First-principles data

In the lab, GaNbO4 (C2) shows a volume of 12.59 Å³/atom (diffraction). At the SevenNet-l3i5 (machine-learned potential) level, gallium niobate [I4₁md] shows a V/N of 11.4 Å^3/atom.
At the MACE-MPA-0 (machine-learned potential) level, ordered Li₂Ta₀.₅Nb₀.₅VS₄ [Imm2] shows a V/N of 15.7 Å^3/atom.
According to DFT (PBEsol), ordered Cs₁.₅Na₀.₅AuAs [Pm] has a V/N of 33.1 Å^3/atom.
According to SevenNet-0 (machine-learned potential), AcHO₂ [P2₁/m] has a V/N of 15.4 Å^3/atom.
According to DFT (PBEsol), HoCu₂Si₂ [I4/mmm] has a V/N of 15.2 Å^3/atom.
According to r2SCAN meta-GGA, Cd5S2Se3 [C2] has a V/N of 27.4 Å^3/atom.
According to HSE06 hybrid DFT, CaZnSi2N4 [I-4] has a V/N of 11.2 Å^3/atom.
According to r2SCAN meta-GGA, Ba3LaMg10Si6 [I4mm] has a V/N of 24.8 Å^3/atom.
According to r2SCAN meta-GGA, BaZrP₂ [R3̄m] has a V/N of 25.0 Å^3/atom.
At the DFT (PBEsol) level, ordered ZnAl₀.₅Ga₁.₅Se₄ [R3̄m] shows a V/N of 21.5 Å^3/atom.
According to rigid-ion Morse (force field), Mg₃Sc₂SiO₈ [Cm] has a V/N of 11.1 Å^3/atom.
According to r2SCAN meta-GGA, Cs₂RbAsF₆ [Fm3̄m] has a V/N of 21.0 Å^3/atom.
According to DFT (PBEsol), In2FeCo9N3 [P-3m1] has a V/N of 10.6 Å^3/atom.
According to MACE-MPA-0 (machine-learned potential), LiH₃Si₂O₆ [Fdd2] has a V/N of 10.6 Å^3/atom.
According to r²SCAN+SOC, Ru3Ga2Al [Cmmm] has a V/N of 13.4 Å^3/atom.
According to DFT (PBEsol), HfNbTa₂C₄ [P1̄] has a V/N of 11.2 Å^3/atom.